Calculated properties

Compound  Symmetry  Functional  Calculated band gap [eV]  observed
PbF2  Fm-3m  DFT-HSE06  5.71  band gap 5.84 eV (298 K, reflectance)
monoclinic Cl4Cs2H2Sn  C2/m, No. 12  DFT-r2SCAN  4.53  -